orthorhombic Sb2Se3
functional: LDA
mean atomic volume: 26 A^3/atom
experiment: volume = 26.92 Å³/atom (diffraction)

rock salt HfC
functional: PBEsol
a-axis lattice constant: 4.605 Å
D_calc: 12.96 g/cc
average distance from each atom to its closest neighbor: 2.303 Å
shortest nearest-neighbor distance: 2.303 Å
experiment: a = 4.638 Å (fcc), density = 12.65 g/cm³ (ceramic)

In2Ga2SSe3 (P3m1), Hg substituting for Ga (next to 1 Ga and 3 Se), 1 in 8
functional: PBE+D3(BJ)
a-axis lattice constant: 3.884 Å
c: 16.13 Å
average distance from the dopant site to its 4 nearest neighbors: 2.635 Å
ΔV_atom/V_atom: 0.214 %

CdI2-type MgBr2 (P-3m1), Se substituting for Br, under -0.5% of biaxial strain in the (0001) plane, 1 in 18
functional: PET-OMat-S+D3(BJ) (machine-learned potential)
substitution energy: 2.6 eV

Y3AlN4(11-20) surface (R-3m), 8.3 Å thick film
functional: r²SCAN
ionization energy: 3.0 eV

NiFe(11-20) surface (R-3m), 4.9 Å thick film
functional: PBEsol
density of states within about 0.2 eV of the Fermi energy: 1.067 states/eV per atom
electron spin polarization in an energy window around E_F: -64.45 %
largest local spin magnetic moment μ_spin: 2.924 μB

TaNbAs3P (Cm)
functional: LDA (VWN)
remark: doubtful: it includes the strain energy of another functional's geometry
mixing energy relative to Nb2As3P and Ta2As3P in the C2/m structure: -0.341 meV per atom

YPdGe(110) surface (F-43m), 4.5 Å thick film
functional: PET-MAD-S 1.6 (machine-learned potential)
E_surf: 1.2 J/m²

α-ZnP2 (P43212), (001) surface, 18.4 Å film
functional: PBE
CBM depth below vacuum: 3.5 eV

InBi (P63/mmc)
functional: r²SCAN
remark: doubtful: it includes the strain energy of another functional's geometry
E_form: 0.1 eV/atom

TiTaAl2 (Pmmm), tantalum-site niobium (Nb_Ta), 1 out of 8
functional: r²SCAN
density of states within about 0.4 eV of the Fermi energy: 0.579 states/eV per atom

Pb4Sn2Sb2O13 (Imm2)
functional: SevenNet-l3i5 (machine-learned potential)
E_form: -1.4 eV/atom

Sn7ZnO8 (Cm)
functional: SevenNet-0+D3(BJ) (machine-learned potential)
mean atomic volume: 17 A^3/atom

Tl2O (R-3m), 2D sheet, layer count 2
functional: PBE+D3(BJ)
CBM depth below vacuum: 3.7 eV

In3P2As (P3m1), (11-20) surface, 6.4 Å film
functional: LDA
remark: doubtful: it includes the strain energy of another functional's geometry
E_surf: 0.8 J/m²

YInTeSe (R3m), (11-20) surface, 6.3 Å film
functional: PBEsol
ionization energy: 4.4 eV